Calculations on Zr4N3O (Cmmm) with DFT-PBEsol yield a calculated energy gap of 0.00 eV. With DFT (r2SCAN), we obtain for a neutral Pd-site vacancy in tetragonal Pd2LuSi2 (I4/mmm) (25-atom cell) an average outward displacement of the defect's nearest neighbors of -0.101 Å and a largest displacement of a host atom of 0.101 Å. Calculations on tetragonal TiSnO3 with hybrid DFT (HSE06) yield a calculated energy gap of 2.23 eV. When TiSnO3 (R-3) is measured, the band gap is 1.82 eV (powder, diffuse reflectance). Calculations on tellurobismuthite (Bi2Te3) with r2SCAN+D3(BJ) yield a unit cell dimension a of 4.393 Å and a c lattice constant of 31.61 Å. Measurements on Bi2Te3 (R-3m) find a = 4.383, c = 30.487 Å (293 K, maximum-melting composition, slightly Bi-rich). Calculations on substitutional Si on the O site (6-fold site) in orthorhombic perovskite NbKO3 (1 in 18) with AM05 yield a total spin magnetic moment of the cell of 1.999 μ_B. Calculations on a (010)-oriented orthorhombic ordered Cd0.2Hg0.8S0.4Se0.6 surface (Imm2) (8.5 Å film) with hybrid DFT (HSE06) yield a calculated energy gap of 1.45 eV. Calculations on a neutral Sc-on-Cr antisite in RbScCr2O8 (C2/m) (36-atom cell) with DFT (r2SCAN) yield a total spin magnetic moment of the cell of 1 μ_B and a largest on-site spin moment of 0.360 μ_B. Calculations on substitutional Ru on the Cu site (site 2 of 3) in triclinic Cu2C3S3 (P-1) (12.5% Ru) with DFT (r2SCAN) yield a unit cell dimension a of 3.957 Å, a b of 7.907 Å, a c lattice constant of 8.245 Å, an average bond length at the dopant site (4 nearest neighbors) of 2.270 Å and a per-atom volume change ΔV/V_0 of -0.830 %. Calculations on neutral O at an interstitial site in hexagonal FeNbB4 (P6/mmm) (24-atom cell) with DFT (r2SCAN) yield a largest displacement of a host atom of 0.363 Å. Calculations on a (110)-oriented tetragonal NiTa8 surface (I4/mmm) (13.5 Å film) with BEEF-vdW yield a mean density of states in a window of roughly ±0.2 eV centred on E_F of 1.123 states/eV per atom. With hybrid DFT (HSE06), we obtain for a (111)-oriented cubic Ir3Cr surface (Pm-3m) (6.5 Å film) (remark: doubtful) a work function of 4.99 eV. Calculations on Br substituting for Te (site 1 of 2) in La8PtAs3Te4 (R-3m) (1 in 8) with DFT-PBEsol yield a substitution energy E_sub of 0.05 eV.